Calculated properties

At the PET-OMat-S (machine-learned potential) level, monoclinic Mn2Hf3S8 (space group No. 12) shows a volume of 21.5 Å³/atom.
When ScBiO3 (C2) is measured, the volume is 13.73 Å³/atom (diffraction). According to r²SCAN+rVV10, monoclinic ScBiO3 (space group No. 14) has a volume of 13.8 Å³/atom.
According to r²SCAN, tetragonal Sc2TaCo3 (space group No. 123) has a volume of 15.2 Å³/atom.
At the MACE-MPA-0 (machine-learned potential) level, Na2PtSe2 (space group Cmc21) shows a volume of 23.0 Å³/atom.